PBEsol run on Nb2Sn3Ge [Fdd2] finished: density of states within about 0.4 eV of the Fermi energy = 0.516 states/eV per atom
HSE06 run on ordered In₀.₈Al₀.₂As [Cm], (100) biaxial strain, ε = +0.75% finished: cell volume per atom = 27.4 Å³ per atom
PBEsol run on ordered SnS₀.₇₅Te₀.₂₅ [Cmmm] finished: cell volume per atom = 25.5 Å³ per atom
HSE06 run on arsenopyrite-type IrN₂, ε = +1% along [010], all other strain components zero finished: calculated minimum vertical band gap = 1.794 eV, reciprocal of the direction-averaged inverse hole effective mass = 0.377 m0, E_strain = 2.435 meV/atom, uniaxial stress σ (positive in tension) = 8.895 GPa
MACE-MPA-0 (machine-learned potential) run on YbIrIn₅ [P4/mmm] finished: cell volume per atom = 23.8 Å³ per atom; vs measured: volume = 22.57 Å³/atom (diffraction)
PBEsol run on ScNb₂Al₄ [I4/mmm] finished: cell volume per atom = 17.5 Å³ per atom
r2SCAN+D3(BJ) run on C₄H₅IN₂O [P1̄] finished: cell volume per atom = 11.8 Å³ per atom; vs measured: volume = 12.42 Å³/atom (296 K, diffraction)
rev-vdW-DF2 run on GaAs₃Sb₄Se₄Te₈ [Pm] finished: average distance from the As site to its 6 nearest neighbors = 2.891 angstrom
MACE-MPA-0 (machine-learned potential) run on Fe₂Co₃Ge [P3̄m1] finished: arithmetic mean of the Voigt and Reuss shear moduli = 93.51 GPa, aggregate Young's modulus Y (VRH) = 244.2 GPa, c11 = 380.2 GPa, c12 = 153.2 GPa, c13 = 111.1 GPa, c33 = 378.4 GPa
GW (G₀W₀@r2SCAN) run on COS [R3m], under 4.5 GPa pressure finished: calculated minimum vertical band gap = 7.691 eV
r2SCAN+SOC run on Ni₃Cd [I4/mmm] finished: calculated E_gap = 0.00 eV
MACE-MPA-0 (machine-learned potential) run on RuAg2Cu3 [P3m1], -1.2% biaxial strain in the (0001) plane finished: cell volume per atom = 14.2 Å³ per atom